Calculated properties

Formula & Space group & System & Theory & Remark & Result & experiment \\
\hline
L12 Rh$_{3}$Ti & - & Ti-site Cr, 1 in 8 & HSE06 & doubtful: it includes the strain energy of another functional's geometry & energy of substitution 3.70 eV & - \\
indium vanadate-V & - & vanadium-site Cd, 1 in 4 & r2SCAN & - & energy of substitution 10.30 eV & - \\
PdNiF$_{6}$ (palladium nickel fluoride) & R$\bar{3}$ & (10$\bar{1}$0) facet, 5.7 Å film & r2SCAN & - & highest spin moment of any atom 1.794 μ_B & - \\
fergusonite terbium tantalate & - & - & HISS & - & highest spin moment of any atom 5.911 μ_B & ordered moment 7.5 μB (monoclinic fergusonite (M), for Tb, 1.5 K, powder neutron diffraction) \\
YGe$_{3}$ (yttrium germanide) & Cmcm & (100) facet, 6.0 Å film & HSE06 & - & WF 4.20 eV & - \\
HfTi$_{2}$VO$_{8}$ (hafnium titanium vanadium oxide) & Cm & neutral Ti vacancy defect (6-fold site), 36-atom cell & PBEsol+U & - & total spin moment m$_{s}$ of the cell 1 μ_B; highest spin moment of any atom 0.801 μ_B & - \\
dimolybdenum carbide (Mo$_{2}$C) & P$\bar{3}$1m & Mo-site Co, 1 in 18 & BEEF-vdW & doubtful: it includes the strain energy of another functional's geometry & energy of substitution 0.93 eV & - \\
In4Ga2PAs5 & Pmm2 & neutral In vacancy (site 1 of 4), 24-atom cell & HSE06 & - & calculated maximum gap around the Fermi energy 0.421 eV; calculated E$_{LUMO}$ − E$_{HOMO}$ 0.000 eV & - \\
Ti$_{8}$C$_{3}$N$_{4}$ & C2/m & C-site Si (site 2 of 2), 1 in 6 & r2SCAN & - & lattice parameter a 8.634 Å; cell parameter along the b axis 8.657 Å; c-axis lattice parameter 6.107 Å; ⟨d$_{NN}$⟩ (dopant site, 6-fold coordination) 2.300 Å; relative change in mean atomic volume 4.219 % & - \\
Sn$_{4}$Ir$_{4}$Ti$_{4}$LiNa$_{3}$ & P$\bar{4}$3m & - & PBEsol & - & formation energy per atom -0.42 eV atom⁻¹ & - \\
Sr-Mg compound SrMg$_{4}$ & I4/m & (100) facet, 10.8 Å film & vdW-DF-cx & doubtful: it includes the strain energy of another functional's geometry & E$_{surf}$ 0.76 J/m2 & - \\
MgCd4Zn3S8 & Pm & Hg substituting for Cd (site 3 of 4), 1 in 8 & HSE06 & doubtful: it includes the strain energy of another functional's geometry & energy of substitution 1.08 eV & - \\
MnTl$_{2}$GeCl$_{6}$ & R$\bar{3}$ & - & HSE06 & not the ground state & calculated electronic band gap 3.03 eV & - \\
CaGeO3 & C2/c & (001) surface, 10.7 Å film & MS0 & - & conduction band minimum below the vacuum level 2.45 eV & - \\
Pd$_{12}$In$_{3}$Sb (palladium indium antimonide) & P4/mmm & - & r2SCAN & - & lattice parameter a 3.996 Å; c-axis lattice parameter 16.07 Å & - \\
Ta-Nb-Al compound TaNb$_{2}$Al & P4/mmm & (110) facet, 7.2 Å film & HSE06 & doubtful: it includes the strain energy of another functional's geometry & E$_{surf}$ 2.44 J/m2 & - \\
In2Al2AsSb3 & P1 & (010) surface, 6.6 Å film & HSE06 & - & conduction band minimum below the vacuum level 4.51 eV & - \\
Pd3Au8 & C2/m & (100) surface, 8.6 Å film & HSE06 & doubtful: it includes the strain energy of another functional's geometry & E$_{surf}$ 1.22 J/m2 & - \\
TiNiCo2Al10 & I4/mmm & - & PBEsol & - & formation energy per atom -0.35 eV atom⁻¹ & - \\
Pt$_{4}$SSe$_{7}$ & P3m1 & Se-site I (site 1 of 7), 1 in 21 & HSE06+D3(BJ) & doubtful: it relaxed to a cell whose proportions differ from the given one's by over 8% & electronic density of states near the Fermi level (within about 0.4 eV) 0.234 states/eV per atom & - \\
stannite-type ZnCu$_{2}$GeTe$_{4}$ & - & Zn-site Cr, 1 in 4 & vdW-DF2 & doubtful: the moment doesn't fit the electron count, so bands are partly filled on this k-mesh & total spin moment m$_{s}$ of the cell 3.793 μ_B; highest spin moment of any atom 3.468 μ_B & - \\
Sr$_{2}$HfZrO$_{6}$ (strontium hafnium zirconium oxide) & Fm$\bar{3}$m & - & PBEsol & - & one-third of the trace of the high-frequency dielectric tensor 4.536; n$_{avg}$ (long-wavelength limit, mean over directions) 2.130; birefringence (n$_{e}$ − n$_{o}$) 0.000 & - \\
EuF3 & Pnma & - & optPBE-vdW & - & highest spin moment of any atom 5.915 μ_B & - \\
Ag-Sn compound Ag$_{2}$Sn & I4/mmm & (100) facet, 9.1 Å film & HISS+SOC & - & calculated electronic band gap 0.00 eV & - \\